Calculated properties

YPdGeSi (Cmcm), +0.5% biaxial strain in the (010) plane by r²SCAN → atomic volume 18.7 Å³/atom
TaAgCu (P4/nmm), -1.5% uniaxial strain along [100], other dimensions held by r²SCAN → avg. NN distance r<sub>NN</sub> 2.729 Å, distance from tantalum to the closest atom in its first coordination shell 2.743 Å, distance from Ta to its farthest first-shell neighbor 3.010 Å
MgZn<sub>5</sub>Te<sub>6</sub> (P3m1) by PBEsol → E<sub>form</sub> -0.46 eV atom⁻¹
CdHg<sub>2</sub>Zn<sub>2</sub>S<sub>5</sub> (R3m), at 2 GPa by PET-OMAD-S (machine-learned potential) → atomic volume 22.0 Å³/atom
Cs2NaNF6 (Fm-3m) by HSE06 → computed energy gap 4.22 eV
Cd<sub>5</sub>MgSe<sub>4</sub>Te<sub>2</sub> (P3m1) by SOGGA → computed direct gap E<sub>g</sub>,dir 0.200 eV
CoGeO<sub>3</sub> (cobalt metagermanate) (R32) by PBEsol+DMFT → max. long-lived d moment (PM state) 2.869 μB, maximum short-time (τ = 0) d-shell moment 2.894 μB
AgCd<sub>2</sub>AlTe<sub>4</sub> (I-42m) by PBEsol → E<sub>form</sub> -0.34 eV atom⁻¹
ordered Sr<sub>0.25</sub>Ca<sub>0.75</sub>Ni (P3m1) by HISS → electronic DOS in a window of about ±0.2 eV centered on the Fermi energy 0.588 states/eV per atom, spin polarisation in the vicinity of the Fermi level -19.43 %, maximum local spin moment 0.529 μB
TiPt2SSe5 (P3m1) by v2-sregTM → electronic DOS in a window of about ±0.2 eV centered on the Fermi energy 0.158 states/eV per atom
B20 RuGe (P2<sub>1</sub>3) by TASK → computed direct gap E<sub>g</sub>,dir 0.317 eV; vs experiment: band gap 0.15 eV (B20 cubic, ceramic, electrical resistivity)
Fe<sub>3</sub>PdNi<sub>12</sub> (P4/mmm) by PBEsol → minimum optical phonon frequency ω<sub>min</sub> at the Γ point (imaginary modes negative) 87.70 cm⁻¹